Computed values

Q: What does PBEsol0 give for Ba2ZrPbO6 (space group Fm-3m) (+1% uniaxial strain along [111])?
A: The calculated band gap is 4.48 eV.

Task: estimate the LDA (VWN) result for Cu3Ta (space group Fm-3m).
Answer: calculated band gap 0.00 eV

Q: What does mTASK give for AgF6KTi (space group P312)?
A: The calculated band gap is 3.44 eV.

Q: What does HSE06 give for Al2GaSb3 (space group P3m1) (at 8 GPa)?
A: The calculated band gap is 1.48 eV.

Task: estimate the M06-SX result for MgTl2Se4 (space group R-3m) (on the lattice of MgIn2Se4).
Answer: calculated band gap 1.03 eV

Q: What does N12-SX give for Zr4Ti4SiGe3 (space group I4mm)?
A: The calculated band gap is 0.00 eV.

Q: What does HSEsol give for Al3Pd2Y (space group P6/mmm)?
A: The calculated band gap is 0.00 eV.

Q: What does HSE03 give for HfSn2V2Zr (space group Cmcm)?
A: The calculated band gap is 0.00 eV.

Q: What does HSE06 give for Au2CaSrZn (space group Imm2) (+2% uniaxial strain along [001])?
A: The calculated band gap is 0.00 eV.

Q: What does r2SCAN give for As4HgMg4Zn3 (space group P1)?
A: The calculated band gap is 0.34 eV.

Task: estimate the HSE06 result for lithium triniobate (LiNb3O8) (space group Cm) (at 8 GPa).
Answer: calculated band gap 3.92 eV
As measured, LiNb3O8 (P21/c) at ambient pressure has a band gap of 3.89 eV (powder, optical absorption edge).

Task: estimate the r2SCAN result for Cu4Sn (space group I4/m) (+0.8% biaxial strain in the (001) plane).
Answer: calculated band gap 0.00 eV

Q: What does PBEsol give for F6NiSn (space group R-3)?
A: The calculated band gap is 1.24 eV.

Q: What does HSE06 give for Ba2PbSiZn2 (space group P-6m2) (+0.75% shear strain between [1-100] and [11-20])?
A: The calculated band gap is 0.00 eV.

Task: estimate the r2SCAN+D4 result for zinc-blende gallium antimonide (space group F-43m).
Answer: calculated band gap 0.51 eV
When it is measured, the band gap is 0.73 eV (298 K).

Q: What does PBE0 give for Cs3FH2 (space group P-3m1)?
A: The calculated band gap is 4.53 eV.

Task: estimate the PBEsol result for CaGa2PbPd (space group I4mm).
Answer: calculated band gap 0.00 eV

Q: What does TASK give for Si4Sn (space group R-3m) (on the lattice of GeSi4)?
A: The calculated band gap is 0.16 eV.

Task: estimate the r2SCAN+D3(BJ) result for AlHf4 (space group I4/m).
Answer: calculated band gap 0.00 eV

Task: estimate the DD-RSH-CAM result for Sr2CdAsSb (space group Cmc21).
Answer: calculated band gap 1.04 eV

Q: What does r2SCAN give for GeNiTi (space group Pnma) (-1% uniaxial strain along [010])?
A: The calculated band gap is 0.00 eV.

Q: What does rVV10 give for InSbSe3 (space group Cmc2_1) (+3% uniaxial strain along [100], other dimensions held) (remark: doubtful: the gap is so narrow that the bands may be crossed or inverted)?
A: The calculated band gap is 0.11 eV.
Measurements on unstrained InSbSe3 (Pnma) find a band gap of 0.92 eV (optical measurement).

Task: estimate the PBE0-1/3 result for As4CdSn2Zn (space group I-4) (at 1.5 GPa).
Answer: calculated band gap 1.72 eV

Q: What does HSE06 give for bismuth niobate (BiNbO4) (space group Cmc2_1)?
A: The calculated band gap is 3.74 eV.
When BiNbO4 (phase not stated) is measured, the band gap is 3.5 eV.